DFT results

At the PBE level, Pb2SSe (R-3m) shows a volume of 28.5 Å³/atom.
According to RPBE, AuCuSn2 intermetallic (R3) has a volume of 22.7 Å³/atom.
At the EAM (force field) level, C15 W2Zr (+2.4% uniaxial strain along [111]) shows a volume of 18.7 Å³/atom. In the lab, unstrained W2Zr (Fd-3m) shows a volume of 18.36 Å³/atom (diffraction).
At the PET-OMAD-S+D3(BJ) (machine-learned potential) level, As2SeTe2 (C2/m) shows a volume of 23.9 Å³/atom.
According to PBEsol, ScAl3N4 (P-43m) has a volume of 11.4 Å³/atom.
At the PBE+D3(BJ) level, BiSb3Se4Te2 (Pm) (+3% biaxial strain in the (001) plane) shows a volume of 29.1 Å³/atom.
At the PET-OMat-S+D3(BJ) (machine-learned potential) level, Sn2ZrS6 (tin zirconium sulfide) (P-3m1) shows a volume of 22.3 Å³/atom.
According to r2SCAN+rVV10, HgCdSeTe (Pmm2) (-1% biaxial strain in the (001) plane) has a volume of 31.7 Å³/atom.
At the PET-MAD-S 1.6 (machine-learned potential) level, Mo2WO9 (P-3m1) shows a volume of 13.6 Å³/atom.
According to SevenNet-0 (machine-learned potential), cubic ZrBaO3 (at 3 GPa) has a volume of 15.1 Å³/atom. In experiments on ZrBaO3 (Pm-3m) at ambient pressure, the volume is 14.73 Å³/atom (diffraction).
According to PBEsol, ZrTiSi2 (zirconium titanium silicide) (Cmmm) has a volume of 15.8 Å³/atom.
According to r2SCAN, SnSi2 (tin silicide) (P6/mmm) has a volume of 20.3 Å³/atom.
At the PET-OMat-S (machine-learned potential) level, NaLaS2 (sodium lanthanum sulfide) (R-3m) shows a volume of 25.8 Å³/atom.
At the PBEsol level, Li2TaNbO6 (R3) (-0.8% biaxial strain in the (0001) plane) shows a volume of 10.3 Å³/atom.
At the PBE level, Co3AlB2 (cobalt aluminum boride) (P6_422) shows a volume of 9.5 Å³/atom.
According to PBEsol, Sc3GaP4 (Cm) has a volume of 24.0 Å³/atom.